First-principles data

Ag3ScAsPO8 (Cm) by PBEsol => volume per atom 13.0 Å^3/atom
Ge4Ga4Bi4Se3S (P3m1) by HSE06+D3 => volume per atom 28.4 Å^3/atom
AgAuIn2Sn2 (P-4m2) by MACE-MPA-0 (machine-learned potential) => volume per atom 25.6 Å^3/atom
Al2GaNP2 (Imm2) by r2SCAN => volume per atom 16.8 Å^3/atom
AgAl3 (Pmmn) by PET-OMAD-S (machine-learned potential) => volume per atom 16.2 Å^3/atom
Cu2Sr2SiGe3 (Pm) by PBEsol => volume per atom 19.8 Å^3/atom
Al4RhYGe2 (R-3m) by r2SCAN => volume per atom 19.1 Å^3/atom
Al3PtFe2 (P4/mmm) by PET-OMat-S (machine-learned potential) => volume per atom 12.7 Å^3/atom
Co2IrTa2 (P4/mbm) by PET-OMat-S (machine-learned potential) => volume per atom 14.1 Å^3/atom
YSc2InN (P4/mmm) by PBEsol => volume per atom 18.7 Å^3/atom
RhCaN (P4/mmm) by r2SCAN+SOC => volume per atom 16.1 Å^3/atom
MgYAg (P-62m) by BEEF-vdW => volume per atom 24.0 Å^3/atom; vs observed: volume = 23.37 Å³/atom (diffraction)
Bi2Si2O7 (C2/m) by HSE06 => volume per atom 13.9 Å^3/atom
Al3Fe3CuMn (Imm2) by r2SCAN (remark: doubtful: it relaxed to a cell whose proportions differ from the given one's by over 8%) => volume per atom 12.9 Å^3/atom
Ta2Se3 (P2_1/m) by r2SCAN => volume per atom 20.4 Å^3/atom
PdRh4 (Immm) by r2SCAN+D3(BJ) => volume per atom 13.8 Å^3/atom
Ag2CuTaTe4 (P-42m) by MS1 => volume per atom 29.9 Å^3/atom
LaBaAsSe (R3m) by MACE-MPA-0 (machine-learned potential) => volume per atom 33.4 Å^3/atom
ZrTa7Co2Ni2 (Cmm2) by MACE-MPA-0 (machine-learned potential) => volume per atom 16.0 Å^3/atom
Pt2Ni2Co (C2) by r2SCAN => volume per atom 12.7 Å^3/atom
Ni4PtNb (F-43m) by r2SCAN => volume per atom 12.1 Å^3/atom
Hf3In (P63/mmc) by PBEsol => volume per atom 21.0 Å^3/atom
Cu3FeZr4 (P4/mmm) by PET-OMat-S (machine-learned potential) => volume per atom 17.1 Å^3/atom
Cd2HgS3 (Cmc21) by r2SCAN => volume per atom 25.7 Å^3/atom